{"compound": "monoclinic NiCuNaSe₂", "space_group": "Cm", "method": "SevenNet-0 (machine-learned potential)", "mean atomic volume [Å3/atom]": 19.3}
{"compound": "triclinic C₂₈H₂₄N₂O₄S₄", "space_group": "P1̄", "experiment": "volume 10.78 Å³/atom (296 K, diffraction)", "method": "rVV10", "remark": "doubtful: the cell isn't fully relaxed", "mean atomic volume [Å3/atom]": 10.0}
{"compound": "triclinic Cu₂AgCo₉", "space_group": "P1̄", "system": "-1% biaxial strain in the (001) plane", "method": "hybrid DFT (HSE06)", "mean atomic volume [Å3/atom]": 12.4}
{"compound": "LiBi2NbO6", "space_group": "R3", "system": "R3 order with 71% unlike pairs", "method": "PET-MAD-S 1.6 (machine-learned potential)", "remark": "doubtful: a label or description may not fit the structure that was computed", "mean atomic volume [Å3/atom]": 13.4}
{"compound": "rhombohedral K₅H₄Cl", "space_group": "R3̄m", "method": "vdW-DF3-opt2", "mean atomic volume [Å3/atom]": 23.8}
{"compound": "PtCoNi14", "space_group": "Amm2", "method": "MACE-MPA-0 (machine-learned potential)", "mean atomic volume [Å3/atom]": 11.3}
{"compound": "tetragonal Cd₃Be₂SSe₄", "space_group": "I4̄m2", "system": "-3% biaxial strain in the (001) plane", "method": "DFT (PBEsol)", "mean atomic volume [Å3/atom]": 21.9}
{"compound": "rhombohedral chromium(III) selenide", "system": "-3% biaxial strain in the (0001) plane", "experiment": "unstrained Cr2Se3 (R-3): volume 19.49 Å³/atom (diffraction)", "method": "DFT (PBEsol)", "mean atomic volume [Å3/atom]": 18.7}
{"compound": "monoclinic Al₆Ga₂N₄Sb₃As", "space_group": "Cm", "system": "+4.5% uniaxial strain along [010]", "method": "DFT (PBEsol)", "mean atomic volume [Å3/atom]": 18.5}
{"compound": "Sr2Au2PAs", "space_group": "P-6m2", "system": "+1.2% uniaxial strain along [11-20]", "method": "WC", "mean atomic volume [Å3/atom]": 23.7}
{"compound": "orthorhombic Pt₂Co₃Fe₃", "space_group": "Fmmm", "system": "-1.5% biaxial strain in the (010) plane", "method": "DFT (PBEsol)", "mean atomic volume [Å3/atom]": 11.9}
{"compound": "Ta2W3", "space_group": "R-3m", "system": "-4.5% uniaxial strain along [0001]", "method": "EAM (force field)", "mean atomic volume [Å3/atom]": 16.2}
{"compound": "tetragonal PbFe₂Mn₄As", "space_group": "P4̄m2", "method": "DFT (PBEsol)", "remark": "doubtful", "mean atomic volume [Å3/atom]": 12.4}
{"compound": "monoclinic In₅P₂N₂Sb", "space_group": "C2", "method": "MACE-MPA-0 (machine-learned potential)", "mean atomic volume [Å3/atom]": 22.9}
{"compound": "hexagonal SnSc₃O₂", "space_group": "P6₃/mmc", "method": "DFT (r2SCAN)", "mean atomic volume [Å3/atom]": 14.7}
{"compound": "orthorhombic Sn₅STe₄", "space_group": "Imm2", "system": "+3% biaxial strain in the (100) plane", "method": "N12", "mean atomic volume [Å3/atom]": 32.3}
{"compound": "orthorhombic PdNiRb₂Cs₂Se₄", "space_group": "Pmm2", "method": "DFT (r2SCAN)", "mean atomic volume [Å3/atom]": 30.5}
{"compound": "tetragonal copper germanide", "space_group": "I4/mmm", "method": "PET-OMat-S (machine-learned potential)", "mean atomic volume [Å3/atom]": 12.8}
{"compound": "monoclinic AlGa₂In₃P₆", "space_group": "Pm", "method": "PET-OMat-S (machine-learned potential)", "mean atomic volume [Å3/atom]": 23.5}
{"compound": "orthorhombic Cu₂PtCo₃", "space_group": "Amm2", "method": "MACE-MPA-0 (machine-learned potential)", "mean atomic volume [Å3/atom]": 12.2}
{"compound": "orthorhombic Zr₂HfSiO₈", "space_group": "Pmmn", "method": "DFT (PBEsol)", "mean atomic volume [Å3/atom]": 11.3}
{"compound": "orthorhombic Al₃CuPtNi", "space_group": "Pmm2", "method": "SG4", "mean atomic volume [Å3/atom]": 15.8}
{"compound": "trigonal IrTaBaO₆", "space_group": "P312", "method": "MACE-MPA-0 (machine-learned potential)", "mean atomic volume [Å3/atom]": 16.1}
{"compound": "rock-salt CaO", "space_group": "Fm-3m", "system": "-1.2% uniaxial strain along [110]", "experiment": "unstrained CaO (Fm-3m): volume 13.91 Å³/atom (diffraction)", "method": "TM", "mean atomic volume [Å3/atom]": 13.8}